{"compound": "Cr₂N₇VZr₄", "space_group": "C2/m", "system": "using the Nb₄VCr₂N₇ cell parameters", "method": "DFT (r2SCAN)", "magnetization M [Bohr magnetons per atom]": 0.51}
{"compound": "Co₃Mn", "space_group": "P4/mmm", "system": "under biaxial strain of +2% in the (001) plane, other dimensions fixed", "method": "DFT-PBE", "magnetization M [Bohr magnetons per atom]": 2.14, "lab value": "unstrained Co0.75Mn0.25 (alloy, Fm-3m): saturation moment per atom 0.5 μB (magnetisation)"}
{"compound": "1T-CrTe₂", "method": "DFT (LDA)", "magnetization M [Bohr magnetons per atom]": 0.76, "lab value": "saturation moment per atom 0.7 μB (magnetisation)"}
{"compound": "F₃LiMn", "space_group": "P6₃22", "method": "WC", "remark": "not the ground state", "magnetization M [Bohr magnetons per atom]": 1.00}
{"compound": "BiTe₄V", "space_group": "P2/m", "system": "-2.4% (001) biaxial strain", "method": "DFT-PBEsol", "magnetization M [Bohr magnetons per atom]": 0.14}
{"compound": "InNi₂O₆Sb", "space_group": "R3", "system": "under biaxial strain of +2% in the (0001) plane, other dimensions fixed", "method": "PW91+U", "magnetization M [Bohr magnetons per atom]": 0.00}
{"compound": "CoO₄Rh₂", "space_group": "Fd3̄m", "system": "4 GPa", "method": "RPBE+U", "magnetization M [Bohr magnetons per atom]": 0.43}
{"compound": "CrN₃Ti₂", "space_group": "Immm", "method": "optB86b-vdW", "magnetization M [Bohr magnetons per atom]": 0.31}